- PdPtEu₄ (space group C2/m, monoclinic): r2SCAN meta-GGA lowest optical phonon at the zone centre (negative if imaginary) 28.84 cm⁻¹
- VTi₂CN₂ (space group I4/mmm, tetragonal): optB88-vdW energy of formation -1.5 eV/atom
- CdHg4Se3Te2 (space group Imm2), +0.8% biaxial strain in the (001) plane: GGA-PBEsol energy relative to the unstrained cell 0.453 meV/atom, mean in-plane stress, positive in tension 0.289 GPa
- NiSi₂P₃ (space group Imm2, orthorhombic): HSE06 hybrid DFT calculated band gap 0.0 eV
- cubic nitrogen dioxide (space group Im3̄, cubic): rVV10 lowest optical phonon at the zone centre (negative if imaginary) 56.27 cm⁻¹
- Pt₅Mg (space group Cmmm, orthorhombic): MACE-MPA-0 (machine-learned potential) lowest optical phonon at the zone centre (negative if imaginary) 77.79 cm⁻¹
- AlInSc₂N₄ (space group Cmmm, orthorhombic), under biaxial strain of -3% in the (100) plane: GGA-PBEsol volume 10 Å³/atom
- BaSrGa4 (space group F-43m): HSE06 hybrid DFT calculated band gap 0.0 eV
- Sn3S3Se2Te (space group P3m1), on the lattice of Zr3S3Se2Te: r²SCAN+rVV10 lowest optical phonon at the zone centre (negative if imaginary) 18.76 cm⁻¹
- Pt2AgAu (space group P2/m), +2% biaxial strain in the (001) plane: HISS volume 16 Å³/atom
- SnCuAg (space group I4mm, tetragonal): LDA (VWN) (remark: doubtful) mean Fermi velocity 10.53 10⁵ m/s
- Cd₄Br₃Cl₅ (space group Pm, monoclinic): r²SCAN+D3(BJ) energy of formation -1.3 eV/atom
- InBa₃N (space group Pm3̄m, cubic): HSE06 hybrid DFT volume 35 Å³/atom
- GaIn₄N₅ (space group R3̄m, rhombohedral), with the lattice vectors of Sc₄GaN₅: DFT-LDA calculated band gap 0.8 eV; vs experiment: Ga0.2In0.8N (alloy, P63mc): band gap 0.98 eV (film, 10 K, photoluminescence)
- RhAg₂CsF₆ (space group R3̄, rhombohedral): HSE12s+SOC calculated smallest direct gap 4.592 eV
- Co₂TaMg (space group P4/mmm, tetragonal): MACE-MPA-0 (machine-learned potential) bulk modulus 123 GPa